First-principles data

Formula	Symmetry	Theory	Mn²⁺ emission energy [eV]
Ca2Sn3O8	C2/m	a hybrid's calculation of manganese's light (HSE06 ΔSCF on r2SCAN+U's structure, scaled to measurement)	2.031